Simulation summary

tetragonal Ni2FePt (P4/mmm, tetragonal) | GGA-PBE | calculated bandgap energy: 0.0 eV
Ni4AlAs3 (P-6m2), Ge substituting for Al, 1 in 4 | SevenNet-0 (machine-learned potential) | energy of substitution: 0.3 eV
PtNiGeSi (Pmn21), (100) surface, 3.5 Å film | GGA-PBEsol | near-Fermi-level density of states (DOS, window half-width ≈ 0.2 eV): 0.640 states/eV per atom
PdRu3 (Pm-3m), (111) surface, 17.5 Å film | PW91 (remark: doubtful: it includes the strain energy of another functional's geometry) | γ_surf: 2.0 J/m^2
orthorhombic HfSiO4 (Cmmm, orthorhombic) | PET-OMat-S+D3(BJ) (machine-learned potential) | volume: 10 Å³ per atom [experiment: HfSiO4 (I41/amd): volume = 10.73 Å³/atom (diffraction)]
YNbO4 (P2/c), (001) surface, 7.9 Å film | GGA-PBEsol | EA: 3.6 eV
orthorhombic GaAl2P2As (Imm2, orthorhombic), (100) surface plane, 11.7 Å thick film | GGA-PBE | EA: 4.3 eV
Ti2TaMo3 (Cmmm) | GGA-PBEsol | E_form: -0.1 eV per atom
AsTaO4 (Pc) | GGA-PBEsol | cell parameter a: 5.063 Å | b: 5.494 Å | lattice constant c: 5.571 Å | volumetric mass density: 6.961 g/cm^3 | average nearest-neighbor distance: 1.864 Å | β angle of the conventional unit cell: 100.0 deg
tetragonal Sr2SnBiP2 (P4mm, tetragonal) | GGA-PBE | cell parameter a: 4.446 Å | lattice constant c: 9.105 Å | volumetric mass density: 5.212 g/cm^3 | average nearest-neighbor distance: 2.709 Å | average nearest-neighbor distance for bismuth atoms: 2.577 Å
triclinic SnGe3 (P1, triclinic), neutral Va_Sn (next to 1 Ge and 3 Sn), 24-atom supercell | LAK | calculated energy of the lowest unoccupied state relative to the highest occupied state: 0.000 eV
monoclinic In5NAs4 (Cm, monoclinic), neutral In_i, 30-atom supercell | r²SCAN | max. displacement of host atoms: 3.152 Å
ferroelectric LiTaO3, neutral Li_i, 40-atom host supercell, chemical potentials taken from the elemental phases | GGA-PBEsol | formation enthalpy: -0.3 eV
orthorhombic HfTaNbC3 (Imm2, orthorhombic), (010) surface plane, 6.7 Å thick film | PET-OMAD-S (machine-learned potential) | γ_surf: 1.8 J/m^2
Mg2Si, (110) thin film, t ≈ 11 Å, outermost Mg atoms replaced with Ca | GGA-PBE | average nearest-neighbor distance: 2.761 Å | thickness t measured between outermost atomic centres: 9.582 Å | substituent–host NN distance in the slab: 2.777 Å
orthorhombic tridymite (SiO2) (C2221) | non-SCC DFTB (tight binding) | volume: 14 Å³ per atom [experiment: volume = 15.08 Å³/atom (diffraction)]